Calculated properties

Task: estimate the HSE06 result for Al<sub>4</sub>InP<sub>5</sub> (No. 160).
Answer: unit-cell parameter a 3.929 Å, c-axis length 48.21 Å, D<sub>calc</sub> 2.918 g/cm^3, mean NN distance 2.381 Å, minimum first-shell distance around P 2.354 Å and longest P bond length in the first coordination shell 2.548 Å

Task: estimate the PBEsol result for NaPd2H (Fd-3m).
Answer: B<sub>0</sub> 79 GPa

Q: What does r2SCAN give for Sc3Zn2Cd (P4/mmm) (on the lattice of Sc3Zn2In)?
A: The electronic DOS in a window of about ±0.2 eV centered on the Fermi energy is 0.793 states/eV per atom, the Drude ħω_p (rms average over x, y and z) is 3.804 eV, the Drude ħω_p (ab-plane component) is 3.877 eV, the Drude plasma energy ħω_p along the c axis is 3.653 eV, the direction-averaged resistivity scaling figure of merit (ρ<sub>0λ</sub>) is 13.40 10⁻¹⁶ Ω m² and the ρλ figure of merit for basal-plane transport is 13.27 10⁻¹⁶ Ω m².

Task: estimate the r2SCAN result for Mg3ZnAl3Ge2 (P-62m).
Answer: electronic DOS in a window of about ±0.2 eV centered on the Fermi energy 0.238 states/eV per atom

Task: estimate the LDA result for Al<sub>2</sub>Co (No. 225).
Answer: electronic DOS in a window of about ±0.4 eV centered on the Fermi energy 0.578 states/eV per atom

Q: What does r2SCAN give for V2Co3Al (P4/mmm)?
A: The D<sub>calc</sub> is 7.125 g/cm^3, the mean NN distance is 2.468 Å, the unit-cell parameter a is 2.875 Å, the c-axis length is 8.619 Å and the avg. NN distance at the Co site (14 neighbors) is 2.655 Å.

Task: estimate the HSE06 result for MgPd5 (Cmmm) (at 4.5 GPa).
Answer: volume 14.7 Å³ per atom

Task: estimate the LDA (VWN) result for Cd2PtAg (Pmmm) (on the lattice of Mg2PtAg).
Answer: theoretical band gap 0.00 eV

Task: estimate the r2SCAN+D3(BJ)-ATM result for Rb<sub>4</sub>H<sub>2</sub>O<sub>2</sub>BrCl (No. 6).
Answer: conduction-band effective mass 0.42 m_0

Task: estimate the optB88-vdW result for Rh2CuZn3 (Cmmm).
Answer: electronic DOS in a window of about ±0.2 eV centered on the Fermi energy 0.188 states/eV per atom

Q: What does AM05 give for chalcopyrite CuInS2 (I-42d) (-3% biaxial strain in the (100) plane)?
A: The volume is 20.7 Å³ per atom.
Experimentally, unstrained CuInS2 (I-42d) has a volume of 21.04 Å³/atom (diffraction).

Task: estimate the SG4 result for MoTa2NbC4 (Pmmm).
Answer: heat of formation -0.48 eV per atom

Task: estimate the PBEsol result for InO (I4/mmm).
Answer: C33 168.7 GPa, C44 22.13 GPa and isotropic Poisson ratio (VRH) 0.380

Task: estimate the r2SCAN result for delafossite AlCuO<sub>2</sub> (No. 166) ((10-10) in-plane biaxial strain of +1.5%, no out-of-plane cell relaxation).
Answer: softest optical mode frequency at q = 0 (negative if unstable) 155.7 1/cm

Task: estimate the PBEsol result for Zn<sub>4</sub>CdMgSe<sub>2</sub>Te<sub>4</sub> (No. 21).
Answer: volume 27.7 Å³ per atom

Q: What does HSE06 give for C15 TiCo2 (Fd-3m) (+1% biaxial strain in the (110) plane)?
A: The softest optical mode frequency at q = 0 (negative if unstable) is -94.56 1/cm.

Task: estimate the MACE-MPA-0 (machine-learned potential) result for Ga<sub>3</sub>Hg<sub>3</sub>Sb<sub>2</sub>AsTe<sub>3</sub> (No. 8).
Answer: volume 32.1 Å³ per atom

Task: estimate the r2SCANh result for zinc-blende BP (No. 216) ([110], [001] shear strain component = +4.5%).
Answer: theoretical band gap 1.65 eV
Experimentally, unstrained BP (adamantine, F-43m) has a band gap of 2.0 eV (300 K).

Task: estimate the PBEsol result for AlTaTi<sub>2</sub>C<sub>2</sub> (No. 186) (remark: without LO-TO splitting).
Answer: ω<sub>max</sub>(Γ) 674 1/cm

Q: What does PBEsol give for Ga<sub>2</sub>SrS<sub>2</sub>Se<sub>2</sub> (No. 66)?
A: The heat of formation is -1.12 eV per atom.

Task: estimate the rMS-RPBEl result for AlWO<sub>4</sub> (No. 65).
Answer: electronic DOS in a window of about ±0.2 eV centered on the Fermi energy 0.202 states/eV per atom

Q: What does r2SCAN give for TlAgGeSe<sub>4</sub> (No. 82)?
A: The hole effective mass (harmonic mean over directions) is 0.286 m_0.

Q: What does r2SCAN give for kesterite Cu2ZnSnSe4 (I-4) (-1% uniaxial strain along [001])?
A: The volume is 23.0 Å³ per atom.
When unstrained Cu2ZnSnSe4 (I-42m) is measured, the volume is 22.93 Å³/atom (diffraction).

Task: estimate the r2SCAN result for Ga<sub>2</sub>SbN<sub>2</sub>As (No. 156) (lattice fixed to that of Ga<sub>2</sub>AlN<sub>2</sub>As).
Answer: mean NN distance 2.012 Å and avg. NN distance at the Sb site (4 neighbors) 2.166 Å